Computed values

[rVV10] C₅H₅FIN [P2₁/m, No. 11] (remark: doubtful): directionally averaged hole effective mass (harmonic mean) = 2.170 mₑ
[GAM] GdOH [R-3m, No. 166]: directionally averaged hole effective mass (harmonic mean) = 0.928 mₑ, Hill-averaged shear modulus GH = 51.56 GPa, VRH Young's modulus = 130.5 GPa, elastic constant C11 = 176.9 GPa, elastic constant C12 = 71.06 GPa, elastic constant C13 = 51.92 GPa
[r²SCAN] Cu2SiSe3 [P21/c], +1.5% biaxial strain in the (001) plane: directionally averaged hole effective mass (harmonic mean) = 1.285 mₑ
[r2SCAN+D3(BJ)] Bi₇SbS₁₂ [Pm, No. 6]: directionally averaged hole effective mass (harmonic mean) = 2.748 mₑ
[r²SCAN] BaAg₂O₂ (barium silver oxide) [I4₁/amd, No. 141]: directionally averaged hole effective mass (harmonic mean) = 0.663 mₑ
[r²SCAN] K₄AuI₂Cl [Imma, No. 74] (remark: doubtful): directionally averaged hole effective mass (harmonic mean) = 1.985 mₑ
[GGA-PBEsol] Pb₂LaTaO₆ (lead lanthanum tantalum oxide) [R-3, No. 148] (remark: doubtful): directionally averaged hole effective mass (harmonic mean) = 0.721 mₑ
[GGA-PBEsol] LiC₂S₂ [C2/m, No. 12]: directionally averaged hole effective mass (harmonic mean) = 0.716 mₑ, Hill-averaged shear modulus GH = 6.44 GPa, VRH Young's modulus = 17.38 GPa, ν (Hill average) = 0.349, aggregate compressional wave velocity VP = 3.969 km/s
[optB88-vdW] monoclinic benzene (C6H6) [P21/c], +1.5% biaxial strain in the (001) plane (remark: doubtful): directionally averaged hole effective mass (harmonic mean) = 2.818 mₑ
[GGA-PBEsol] ScHfNO₂ [I2₁2₁2₁, No. 24], (001) plane strained biaxially by +2%: directionally averaged hole effective mass (harmonic mean) = 0.959 mₑ, energy relative to the unstrained structure = 11.93 meV/atom, average in-plane normal stress (+ tensile, − compressive) = 8.041 GPa
[r²SCAN] SiO₂ [Ama2, No. 40]: directionally averaged hole effective mass (harmonic mean) = 4.202 mₑ, 50th-percentile optical transition energy = 14.27 eV
[r²SCAN] cubic KNbO₃, at 16 GPa (remark: doubtful): directionally averaged hole effective mass (harmonic mean) = 1.386 mₑ
[r²SCAN] SrCuSBr [P4/nmm, No. 129] (remark: doubtful): directionally averaged hole effective mass (harmonic mean) = 1.125 mₑ
[vdW-DF-cx] RbCaCl3 [P4/mbm] (remark: doubtful): directionally averaged hole effective mass (harmonic mean) = 1.855 mₑ
[HSE] FrCsMnF₅ (francium cesium manganese fluoride) [Pmmm, No. 47], in the unit cell of FrRbMnF₅: directionally averaged hole effective mass (harmonic mean) = 2.639 mₑ, Hill-averaged shear modulus GH = 13.38 GPa, VRH Young's modulus = 34.57 GPa, maximum site-projected spin moment = 3.458 μ_B, ν (Hill average) = 0.292, aggregate compressional wave velocity VP = 3.055 km/s
[r²SCAN] GaIn₃AlN₅ (gallium indium aluminum nitride) [Imm2, No. 44]: directionally averaged hole effective mass (harmonic mean) = 0.262 mₑ, Hill-averaged shear modulus GH = 73.43 GPa, VRH Young's modulus = 191.4 GPa, ν (Hill average) = 0.303, Vickers hardness predicted by an empirical model = 11.09 GPa
[DFT-LDA] Ag₄SiGeS₆ [Cm, No. 8], at 4 GPa: directionally averaged hole effective mass (harmonic mean) = 0.824 mₑ
[r2SCAN+D3(BJ)] C₆H₂B₂Cl₂O₄ [P-1, No. 2] (remark: doubtful): directionally averaged hole effective mass (harmonic mean) = 2.038 mₑ
[r2SCAN+rVV10] fcc Ar [Fm-3m], at 6 GPa (remark: doubtful): directionally averaged hole effective mass (harmonic mean) = 1.387 mₑ
[optB88-vdW] Cd₂Mg₃S₃Se₂ [Imm2, No. 44], (010) plane strained biaxially by +1.6%: directionally averaged hole effective mass (harmonic mean) = 0.495 mₑ
[MS0] BaSP₂O₈ [C2/m, No. 12] (remark: doubtful): directionally averaged hole effective mass (harmonic mean) = 2.488 mₑ
[mTASK] Y₄C₃ (yttrium carbide) [I-43d, No. 220]: directionally averaged hole effective mass (harmonic mean) = 0.257 mₑ
[r²SCAN] Pb₇S₃Se₃Te [R3m, No. 160]: directionally averaged hole effective mass (harmonic mean) = 0.163 mₑ
[LDA (VWN)] 3R-MoSe₂, +1% [0001] uniaxial strain: directionally averaged hole effective mass (harmonic mean) = 1.048 mₑ [observed: MoSe2 (P63/mmc): hole mass = 0.6 m_e (monolayer, 80 K, micro-ARPES)]
[HSE06+D3] BiS2 [C2/m] (remark: doubtful): directionally averaged hole effective mass (harmonic mean) = 0.410 mₑ
[DFT-LDA] ZrSnSi₂O₈ [I-4, No. 82] (remark: doubtful): directionally averaged hole effective mass (harmonic mean) = 1.576 mₑ
[r2SCAN+D3(BJ)-ATM] C₂₂H₃₂S₄ [P-1, No. 2]: directionally averaged hole effective mass (harmonic mean) = 2.108 mₑ
[r2SCAN+rVV10] C₆H₁₄F₂N₂O₁₀Sn₂ [P-1, No. 2], at 1 GPa (remark: doubtful): directionally averaged hole effective mass (harmonic mean) = 2.233 mₑ
[mBJ] HfGeO₄ [Cmmm, No. 65]: directionally averaged hole effective mass (harmonic mean) = 1.957 mₑ
[rev-vdW-DF2] ZrW2O8 [P-3m1] (remark: doubtful): directionally averaged hole effective mass (harmonic mean) = 3.378 mₑ
[OFR2] C₆H₁₈N₈O₆Se₂ [P-1, No. 2] (remark: doubtful): directionally averaged hole effective mass (harmonic mean) = 8.348 mₑ
[WC] La₂Pd₂O₇ (lanthanum palladium oxide) [Fd-3m, No. 227]: directionally averaged hole effective mass (harmonic mean) = 1.673 mₑ